SrLa [P-6m2] / DFT (PBEsol) / θ_D from elastic constants: 143.8 K
h-BN-type ZnO [P63/mmc] / OFR2 / calculated band gap E_g: 0.93 eV; vs observed: ZnO (P63mc): band gap 3.37 eV (powder, 10 K, photoluminescence)
MgCd₃S₂Se₂ [No. 160], (0001) biaxial strain, ε = +2% / DSH / calculated minimum direct energy gap: 1.557 eV
MgSrF2 [R-3m] / HSE06 hybrid DFT / volume: 19.3 Å³ per atom